- FeSi-type CoGe(001) surface, 4.6 Å film: PBE+rVV10L work function φ 4.61 eV
- SiO2 (I41/amd, No. 141): GGA-PBEsol V/N 8.7 A^3/atom; vs experimental value: SiO2 (P3221): volume = 12.56 Å³/atom (298 K, diffraction)
- BaSrZrTiO6 (F-43m, No. 216): GGA-PBEsol formation energy from the elements -3.31 eV/atom
- LiCuClBr (P3m1, No. 156): r²SCAN+D3(BJ) calculated band-gap energy 1.77 eV
- TiO2(B) (C2/m, No. 12), (001) surface plane, 12.5 Å film: GGA-PBEsol valence band maximum below the vacuum level 6.97 eV; vs experimental value: TiO2 (P42/mnm): ionisation energy = 7.36 eV (single crystal, (001) face, photoelectron spectroscopy)
- NbMn, thin (010)-oriented layer, about 11 Å thick ({110} on the underlying cubic axes), with Fe for the outermost Mn: GGA-PBE electronic density of states near the Fermi level (within about 0.2 eV) 1.004 states/eV per atom, spin polarization near the Fermi level 18.06 %, largest single-site spin moment (m_max) 1.599 μ_B
- InAlN2 (I-42d, No. 122), neutral Al_In, 32-atom cell: r2SCAN meta-GGA average outward displacement of the defect's nearest neighbors -0.194 Å, maximum atomic displacement in the host lattice 0.196 Å
- PbSi2C3 (P63mc, No. 186), neutral C_Si (site 2 of 2), 36-atom cell, from the pure elements: PET-OMat-S (machine-learned potential) E_f 4.51 eV
- InGa4P5 (Imm2, No. 44): HSE06@PBE calculated minimum vertical band gap 1.985 eV
- TiMoTe3Se, sheet: MACE-MPA-0 (machine-learned potential) (remark: doubtful: it relaxed to a cell whose proportions differ from the given one's by over 8%) enthalpy of mixing from the two-dimensional end members TiMoSe4 and TiMoTe4 of the same structure type 13.31 meV/atom
- YAl3F12 (Im-3m, No. 229): MS2 me* 0.58 m₀
- AuLiTe4 (P2/c), (010) surface, 13.1 Å film: GGA-PBEsol calculated band-gap energy 0.48 eV
- MnCoPd2(110) surface (Pmmm, No. 47), 6.7 Å film: r2SCAN meta-GGA (remark: doubtful: it includes the strain energy of another functional's geometry) surface energy σ 1.50 J m-2
- ZrTiSi4 (Amm2, No. 38), As_Si (site 4 of 4), 1 in 20: DFT-LDA electronic density of states near the Fermi level (within about 0.4 eV) 0.322 states/eV per atom
- WVN2 (P-3m1, No. 164): GGA-PBE V/N 9.5 A^3/atom
- In7P5As2 (R3m, No. 160): PET-OMat-S (machine-learned potential) polycrystalline shear modulus in the Voigt-Reuss-Hill approximation 29.34 GPa, Young's modulus (Voigt–Reuss–Hill average) 74.69 GPa, second-order elastic constant C11 100.2 GPa, second-order elastic constant C12 35.37 GPa, second-order elastic constant C13 28.67 GPa, second-order elastic constant C33 107.7 GPa
- CdHgSSe (R3m, No. 160): PET-OMAD-S (machine-learned potential) V/N 26.7 A^3/atom
- Sn2SSe (Pmc21, No. 26): r2SCAN meta-GGA calculated minimum vertical band gap 1.090 eV
- Zr2SSe2Te (P3m1, No. 156), Ta_Zr (6-fold site), 1 in 8: GGA-PBEsol (remark: doubtful: it includes the strain energy of another functional's geometry) substitution energy 1.48 eV
- Ag4TiS4 (I-42m, No. 121): HSE03 calculated minimum vertical band gap 2.427 eV
- WO3 (P-421m, No. 113), N_O (next to 1 W), 8.33% N: r2SCAN meta-GGA (remark: doubtful) largest single-site spin moment (m_max) 0.594 μ_B
- YLuSc2O6 (R3, No. 146): LAK (remark: doubtful: it includes the strain energy of another functional's geometry) excess enthalpy over a mechanical mixture of R3 YSc3O6 and R3 YLu3O6 10.53 meV/atom
- MgSiN2(10-10) surface (R-3m, No. 166), 4.1 Å film: PET-OMat-S (machine-learned potential) surface energy σ 2.28 J m-2
- cubic CdS(110) surface (F-43m, No. 216), 6.3 Å film: GGA-PBE calculated band-gap energy 1.75 eV; vs experimental value: bulk CdS (sphalerite, F-43m): band gap = 2.4 eV
- Al4P2S3 (P-6m2): GGA-PBE second-order elastic constant C44 7.43 GPa
- HgP4 (P21/c), (010) surface, 15.6 Å film: LAK (remark: doubtful: it includes the strain energy of another functional's geometry) surface energy σ 0.84 J m-2
- CrSiTe3 (R-3), sheet, 2 layers: r2SCAN meta-GGA directional harmonic mean hole mass ⟨1/mh*⟩⁻¹ 0.261 m₀, largest single-site spin moment (m_max) 3.301 μ_B
- α-BiFeO3, Pb_Bi, 1 in 6: GGA-PBE net spin magnetisation per cell 1.001 μ_B, largest single-site spin moment (m_max) 3.585 μ_B
- Pd3P2S8 (P-3m1, No. 164), 2D sheet, 1 layer: PBE0@PBE calculated minimum vertical band gap 3.711 eV
- WMoC (P3m1, No. 156): GGA-PBEsol elastic Debye temperature θD 503.1 K
- Pb5S3Se2 (R-3m), Ag substituting for Pb (next to 6 S), 20% Ag: GGA-PBEsol calculated largest eigenvalue gap in the neighborhood of the Fermi level 0.394 eV, calculated energy of the lowest unoccupied state relative to the highest occupied state 0.000 eV
- PdTaNbSe6 (Cm), sheet, 1 layer: PBE+D3(BJ) electronic density of states near the Fermi level (within about 0.2 eV) 0.181 states/eV per atom